SnIn3Ag12 (P4/mmm) | PET-OMat-S (machine-learned potential) | modulus of rigidity (Hill average) 12.58 GPa | polycrystalline Young's modulus (Hill) 35.73 GPa | elastic stiffness coefficient c11 79.25 GPa | elastic stiffness coefficient c12 72.35 GPa | elastic stiffness coefficient c13 73.04 GPa | elastic stiffness coefficient c33 79.65 GPa
HgCd5S5Se (Cm) | Stillinger-Weber (force field) | bulk modulus B 61 GPa
ZnAu2SiSe4 (Pmn21) | DFT (r2SCAN) | lattice parameter a 7.808 Å | b 7.446 Å | cell parameter along the c axis 6.725 Å | density 6.823 g cm⁻³ | average nearest-neighbour interatomic distance 2.361 Å | smallest first-neighbour distance of zinc 2.430 Å
GaAg2Ni3 (Cmmm) | DFT (PBEsol) | E_form -0.03 eV/atom
Ti2VTe4 (P-1) | DFT (PBEsol) | density of states within about 0.4 eV of the Fermi energy 0.744 states/eV per atom | largest on-site spin moment 1.858 μ_B
Al2MnTa (P4/mmm) | hybrid DFT (HSE06) (remark: doubtful: it relaxed to a cell whose proportions differ from the given one's by over 8%) | frequency of the lowest Γ-point optical mode (negative values denote imaginary frequencies) 120.9 cm^-1
Al6NiCoPt2 (Pm), ε_biax = +4.5% in the (001) plane, all other strains zero | r²SCAN-L | density of states within about 0.2 eV of the Fermi energy 0.342 states/eV per atom
silver aluminum selenide (AgAlSe2) (Amm2) | MACE-MPA-0 (machine-learned potential) | V/N 25.4 A^3/atom [experiment: AgAlSe2 (I-42d): volume = 23.83 Å³/atom (diffraction)]
C2F6Hg2O6S2 (P-1), at 6 GPa | mBJ | calculated lowest direct band-gap energy E_dir 4.394 eV
SnGeS2 (R-3m) | DFT (PBEsol) | V/N 21.2 A^3/atom
Ni3Ir2Co5 (P3m1) | DFT (r2SCAN) | density of states within about 0.2 eV of the Fermi energy 0.869 states/eV per atom | spin polarisation in the vicinity of the Fermi level -59.43 % | largest on-site spin moment 2.044 μ_B
Ga3AlN4 (Amm2) | TPSSh | calculated lowest direct band-gap energy E_dir 3.060 eV [experiment: Ga3AlN4 (alloy, P63mc): band gap = 3.95 eV (film, 106 nm, 300 K, spectroscopic ellipsometry)]
rubidium germanium chloride (RbGeCl3) (R-3) | PET-OMat-S (machine-learned potential) | E_form -1.48 eV/atom
Pb3RhBa (I4mm) | PET-OMat-S (machine-learned potential) | frequency of the lowest Γ-point optical mode (negative values denote imaginary frequencies) 46.96 cm^-1
Y2Nb2SiO9 (C2/m), on the lattice of La2Nb2SiO9 | DFT (PBEsol) | average nearest-neighbour interatomic distance 1.883 Å | Y-site bond distance averaged over the first neighbor shell 2.522 Å
Ga3Au5 (P4/mmm), lattice parameters set to Au5Al3 values | r²SCAN+SOC | density of states within about 0.2 eV of the Fermi energy 0.279 states/eV per atom
Co3Sr2O5 (Cmmm) | DFT (PBEsol) | density of states within about 0.2 eV of the Fermi energy 0.742 states/eV per atom | spin polarisation in the vicinity of the Fermi level -68.97 % | largest on-site spin moment 1.332 μ_B
γ-trititanium pentoxide, -3.6% [100] uniaxial strain | DFT (r2SCAN) | lattice parameter a 9.740 Å | b 5.097 Å | cell parameter along the c axis 7.230 Å | density 4.424 g cm⁻³ | average nearest-neighbour interatomic distance 1.945 Å | smallest first-neighbour distance of titanium 1.884 Å [experiment: Ti3O5 (C2/c): a = 10.115, b = 5.074, c = 7.182 Å (on the paper's own axes); unstrained Ti3O5 (γ, monoclinic, C2/c): density = 4.35 g/cm³ (X-ray density)]
indium disilicate (In2Si2O7) (C2/m) | MS1 | E_form -2.34 eV/atom
YbCl2 (P-3m1) | HSE06+D3 (remark: doubtful: two programs disagree under rVV10) | average nearest-neighbour interatomic distance 2.710 Å | cell parameter along the c axis 5.830 Å | ⟨d⟩ from the Cl site to its 3 NNs 2.710 Å
gallium selenide (GaSe) (F-43m) | RPA@r²SCAN | energy relative to the I4/mmm phase 319.6 meV/atom
In8CuCoNi2 (P422) | optPBE-vdW | V/N 19.6 A^3/atom
C7H5IO2 (P21), P = 1.5 GPa | rVV10 (remark: without LO-TO splitting) | highest-frequency Γ mode without LO–TO splitting 3134 cm^-1
TiNiO3 (R3c) | rSCAN (remark: not the ground state) | largest on-site spin moment 1.631 μ_B [experiment: TiNiO3 (trigonal, R-3): ordered moment = 2.2 μB (for Ni, 4.2 K)]